With HSEsol, we obtain for ordered Sc$_{0.75}$In$_{0.25}$N [P4/mmm] (uniaxial strain ∥ [001]: +1.5%) a computed smallest valence-to-conduction band gap at the same k-point of 1.309 eV.
With r2SCAN meta-GGA, we obtain for Cs$_{2}$TeBr$_{4}$I$_{2}$ [C2/m] (remark: doubtful) an electron band mass of 0.39 m_0.
With optPBE-vdW, we obtain for BaTaNbF$_{6}$ [P312] (remark: doubtful) an orientationally averaged effective hole mass (harmonic average) of 0.264 m_0.
With PET-OMAD-S (machine-learned potential), we obtain for MgCd2SeTe2 [P3m1] a compression modulus of 40 GPa.
Calculations on Mg$_{2}$SiO$_{4}$ [Cmc2$_{1}$] (P = 20 GPa) with PBE0 yield an atomic volume of 7.9 Å³/atom. Experimentally, Mg2SiO4 (Pnma) at ambient pressure has a volume of 10.37 Å³/atom (295 K, diffraction).
With r2SCAN meta-GGA, we obtain for K2GeSnBi2 [P3m1] (remark: without LO-TO splitting) a top zone-centre optical mode of 184 cm⁻¹.
With HSE06 hybrid DFT, we obtain for Sr$_{2}$AgSb [R$\bar{3}$m] an E$_{f}$ of -0.76 eV atom⁻¹.
Calculations on trigonal BaSi2 [P-3m1] (at 6 GPa) with OFR2 yield a near-Fermi-level density of states (DOS, window half-width ≈ 0.2 eV) of 0.362 states/eV per atom and a mean magnitude of the group velocity on the Fermi surface of 5.741 10⁵ m/s.
Calculations on 1T-MnSe2 [P-3m1] (+2.25% biaxial strain in the (0001) plane, other dimensions held) with r2SCAN+rVV10 yield a net magnetization of 1.01 μB per atom. When MnSe2 (P-3m1) is measured, the saturation moment per atom is 1.3 μB (monolayer, film, approximate, MBE-grown on GaSe-seeded GaAs).
Calculations on BaCaMgTe3 [Cmcm] with r2SCAN meta-GGA yield a lowest optical phonon frequency at Γ (imaginary shown as negative) of 27.13 cm⁻¹, a mean electronic dielectric constant ε$_{∞}$ of 5.746 and a polarization-averaged long-wavelength refractive index of 2.397.
With r2SCAN meta-GGA, we obtain for CaGaSi [Imma] a computed bandgap energy of 0.00 eV. Measurements on CaGaSi (phase not stated) find a band gap of 0 eV (a metal, no gap).
Calculations on ZnRh₂B₂ [I4/mmm, tetragonal] with HSE06 hybrid DFT yield a computed bandgap energy of 0.00 eV.
With PBEsol+D3(BJ), we obtain for ordered MgSnP$_{1.5}$As$_{0.5}$ [C2] a lowest optical phonon frequency at Γ (imaginary shown as negative) of 67.22 cm⁻¹.
Calculations on Ca2CuS3 [Immm] with HSE06 hybrid DFT yield an E$_{f}$ of -1.49 eV atom⁻¹.
Calculations on Sn$_{2}$PbSi [I$\bar{4}$2d] with SG4 yield a near-Fermi-level density of states (DOS, window half-width ≈ 0.4 eV) of 0.125 states/eV per atom.
Calculations on YPt$_{2}$Cu [P4/mmm] with DFT (PBEsol) yield a compression modulus of 164 GPa.
Calculations on Sc$_{4}$LaBi$_{3}$O$_{12}$ [P1] with DFT (PBEsol) yield a mean bond length at the La site for 4-fold coordination of 2.427 Å.
With MACE-MPA-0 (machine-learned potential), we obtain for Mg3Cd3S4Te2 [P3m1] (on the lattice of Mg3Zn3S4Te2) (remark: without LO-TO splitting) a top zone-centre optical mode of 402 cm⁻¹.
Calculations on Sc$_{3}$Ru$_{2}$Au [P4/mmm] with SevenNet-0 (machine-learned potential) yield an isotropic shear modulus μ (Hill approximation) of 32.95 GPa, a Young's modulus (Voigt–Reuss–Hill average) of 91.74 GPa, an elastic constant C$_{11}$ of 199.3 GPa, an elastic constant C$_{12}$ of 102.4 GPa, an elastic constant C$_{13}$ of 121.1 GPa and an elastic constant C$_{33}$ of 186.5 GPa.
Calculations on HfTaWMo [Cmm2] with PET-OMat-S (machine-learned potential) yield an E$_{f}$ of 0.04 eV atom⁻¹.
With r2SCAN meta-GGA, we obtain for Sr2Ag2AsPO8 [Amm2] (+2% uniaxial strain along [010], other dimensions held) (remark: without LO-TO splitting) a top zone-centre optical mode of 1008 cm⁻¹.
With OFR2, we obtain for IrRh$_{3}$ [Pmmm] a near-Fermi-level density of states (DOS, window half-width ≈ 0.2 eV) of 1.209 states/eV per atom and a mean magnitude of the group velocity on the Fermi surface of 4.437 10⁵ m/s.
With DFT-LDA, we obtain for NiAs-type TiS a mean magnitude of the group velocity on the Fermi surface of 2.773 10⁵ m/s.
Calculations on Co$_{2}$Zn$_{2}$Ge [P$\bar{3}$m1] with HSE06 hybrid DFT yield a lowest optical phonon frequency at Γ (imaginary shown as negative) of 118.7 cm⁻¹.